DFT results

## L10 PtZn [P4/mmm], at 7.5 GPa
PBEsol results
volume per atom: 14 Å3/atom
lab value: PtZn (P4/mmm) at ambient pressure: volume = 14.40 Å³/atom (diffraction)

## trigonal CdBeSSe [P3m1]
PBEsol results
volume per atom: 21 Å3/atom

## AlB2-type titanium diboride [P6/mmm], at 7.5 GPa
PBEsol results
volume per atom: 8 Å3/atom
lab value: TiB2 (P6/mmm) at ambient pressure: volume = 8.55 Å³/atom (diffraction)

## rock-salt MgS [Fm-3m], +2% biaxial strain in the (001) plane
PBEsol results
volume per atom: 18 Å3/atom
lab value: unstrained MgS (Fm-3m): volume = 17.61 Å³/atom (diffraction)

## trigonal CaZn<sub>2</sub>Sb<sub>2</sub> [P-3m1]
PBEsol results
volume per atom: 25 Å3/atom
lab value: volume = 25.50 Å³/atom (diffraction)

## tetragonal Al<sub>4</sub>As<sub>3</sub>Sb [I-42m]
GFN1-xTB (tight binding) results
volume per atom: 23 Å3/atom

## face-centered cubic barium
PBE results
volume per atom: 64 Å3/atom
lab value: Ba (Im-3m): volume = 62.50 Å³/atom (5 K, diffraction)

## cubic CdAu<sub>3</sub> [Pm-3m]
LAK results
volume per atom: 20 Å3/atom
lab value: CdAu3 (P4/mmm): volume = 17.46 Å³/atom (diffraction)

## cubic Ni<sub>2</sub>AgIn [Fm-3m]
PET-OMat-S (machine-learned potential) results
volume per atom: 15 Å3/atom

## α-quartz silica, biaxial ε<sub>∥</sub> = +3%, (0001) plane
PBEsol results
volume per atom: 14 Å3/atom
lab value: unstrained SiO2 (P3221): volume = 12.56 Å³/atom (diffraction)

## cubic perovskite CsCaCl3 [Pm-3m]
PBE results
volume per atom: 33 Å3/atom

## cubic Mg<sub>2</sub>Si (magnesium silicide) [Fm-3m], uniaxial strain ε = +1.6% along [111]
PET-MAD-S 1.6 (machine-learned potential) results
volume per atom: 21 Å3/atom
lab value: unstrained Mg2Si (Fm-3m): volume = 21.34 Å³/atom (diffraction)

## hexagonal WVN<sub>2</sub> [P-6m2]
MACE-MPA-0 (machine-learned potential) results
volume per atom: 9 Å3/atom

## rock-salt sodium chloride
PBEsol results
volume per atom: 22 Å3/atom
lab value: volume = 22.43 Å³/atom (diffraction)

## LiNbO3-type lithium osmate [R3c]
PET-OMAD-S (machine-learned potential) results
volume per atom: 10 Å3/atom

## rhombohedral NaAs<sub>3</sub> [R-3m]
PBEsol results
volume per atom: 33 Å3/atom